{"formula": "cubic SrLaIr4", "sg": "F-43m", "xc": "PET-OMat-S (machine-learned potential)", "K_0 [GPa]": 152}
{"formula": "orthorhombic CuPSe", "sg": "Pmn2_1", "xc": "r2SCAN", "room-temperature resistivity [uOhm cm]": 26.3}
{"formula": "rhombohedral Cd3HgS2Se2", "sg": "R3m", "case": "[0001], [11-20] shear strain component = +2.25%", "xc": "LDA", "energy relative to the unstrained structure [meV per atom]": 0.589, "tangential stress [GPa]": 0.322}
{"formula": "orthorhombic RuCuAl6", "sg": "Cmmm", "xc": "PET-OMAD-S (machine-learned potential)", "formation enthalpy [eV/atom]": -0.21}
{"formula": "rhombohedral MgCd2Zn4O7", "sg": "R3m", "xc": "r2SCAN", "volume [Å³/atom]": 12.9}
{"formula": "monoclinic PdGeS3", "sg": "C2/m", "xc": "r²SCAN+rVV10", "formation enthalpy [eV/atom]": -0.50}
{"formula": "half-Heusler TiIrAs", "xc": "PBE0", "calculated energy band gap [eV]": 2.24}
{"formula": "tetragonal BaSrBiF", "sg": "P4/nmm", "xc": "LDA", "directionally averaged hole effective mass (harmonic mean) [m0]": 0.530, "G_VRH [GPa]": 14.85, "Young's modulus (Voigt–Reuss–Hill average) [GPa]": 38.74, "elastic stiffness coefficient c11 [GPa]": 50.62, "elastic stiffness coefficient c12 [GPa]": 23.38}
{"formula": "tetragonal NbPt6Ga", "sg": "P4/mmm", "xc": "HSE06", "remark": "doubtful: it includes the strain energy of another functional's geometry", "formation enthalpy [eV/atom]": -0.73}
{"formula": "tetragonal ScTi2RuN", "sg": "I4/mcm", "xc": "PBEsol", "remark": "without LO-TO splitting", "highest Γ-point phonon frequency [cm⁻¹]": 590}
{"formula": "monoclinic Cl", "sg": "P2_1/c", "case": "under an applied pressure of 4.5 GPa", "measured": "Cl (Cmce) at ambient pressure: volume 27.53 Å³/atom (22 K, diffraction)", "xc": "BEEF-vdW", "volume [Å³/atom]": 23.7}
{"formula": "monoclinic CsK2TlF4", "sg": "Cm", "xc": "PBEsol", "volume [Å³/atom]": 21.9}
{"formula": "monoclinic BiAlS3", "sg": "P2_1/m", "xc": "r2SCAN", "ρ [g cm⁻³]": 4.659, "⟨d_NN⟩ [Å]": 2.471, "a-axis lattice constant [Å]": 6.023, "length of lattice vector b [Å]": 3.656, "unit cell dimension c [Å]": 10.99, "∠(a, c) of the conventional cell [degrees]": 102.0}
{"formula": "orthorhombic HfRhPt", "sg": "Imm2", "xc": "PET-OMAD-S (machine-learned potential)", "G_VRH [GPa]": 51.69, "Young's modulus (Voigt–Reuss–Hill average) [GPa]": 142.4, "Voigt-Reuss-Hill Poisson ratio ν_VRH": 0.378, "longitudinal sound velocity v_l (polycrystalline) [km/s]": 4.017, "polycrystalline shear wave velocity [km/s]": 1.781, "Debye temperature (elastic) [K]": 236.6}
{"formula": "monoclinic Rb2AcYTe2S2", "sg": "P2/m", "xc": "PBEsol+SOC", "remark": "doubtful: it includes the strain energy of another functional's geometry", "formation enthalpy [eV/atom]": -1.58}
{"formula": "tetragonal Ba2HfS2Te2", "sg": "I4/mmm", "xc": "MGGAC", "effective mass of electrons [m0]": 0.31}
{"formula": "triclinic CuAuCdGeS3Te", "sg": "P1", "xc": "MACE-MPA-0 (machine-learned potential)", "minimum optical phonon frequency ω_min at the Γ point (imaginary modes negative) [cm⁻¹]": 24.07}
{"formula": "cubic Ba4Pt", "sg": "Pm-3m", "xc": "HSE06", "Voigt-Reuss-Hill Poisson ratio ν_VRH": 0.247, "longitudinal sound velocity v_l (polycrystalline) [km/s]": 2.560, "polycrystalline shear wave velocity [km/s]": 1.484, "Debye temperature (elastic) [K]": 130.9}
{"formula": "monoclinic InAlSe2Te", "sg": "Cm", "case": "ε_biax = -1.6% in the (001) plane", "xc": "r²SCAN+rVV10", "volume [Å³/atom]": 25.5}
{"formula": "orthorhombic Si2GeS6", "sg": "Fdd2", "xc": "rSCAN", "remark": "doubtful", "directionally averaged hole effective mass (harmonic mean) [m0]": 1.866}
{"formula": "rhombohedral Zn2In3AlO8", "sg": "R-3m", "xc": "PET-OMAD-S (machine-learned potential)", "minimum optical phonon frequency ω_min at the Γ point (imaginary modes negative) [cm⁻¹]": 77.53, "average κ_L at 300 K [W m-1 K-1]": 11.97, "in-plane (⊥ c) lattice thermal conductivity at 300 K [W m-1 K-1]": 11.23, "c-axis component of the lattice thermal conductivity tensor at 300 K [W m-1 K-1]": 13.46, "average κ_L at 300 K (isotopically pure) [W m-1 K-1]": 12.08}
{"formula": "Ta3Rh5", "sg": "Cmmm", "case": "-0.8% biaxial strain in the (001) plane", "xc": "BEEF-vdW", "volume [Å³/atom]": 15.5}
{"formula": "tetragonal In2Ga2AlAs5", "sg": "I-4m2", "xc": "HSE06", "remark": "without LO-TO splitting", "highest Γ-point phonon frequency [cm⁻¹]": 370}
{"formula": "tetragonal LiCuGa2Se4", "sg": "I-42m", "xc": "PET-OMAD-S (machine-learned potential)", "G_VRH [GPa]": 23.16, "Young's modulus (Voigt–Reuss–Hill average) [GPa]": 60.58, "elastic stiffness coefficient c11 [GPa]": 71.75, "elastic stiffness coefficient c12 [GPa]": 44.87, "elastic stiffness coefficient c13 [GPa]": 41.00, "elastic stiffness coefficient c33 [GPa]": 75.26}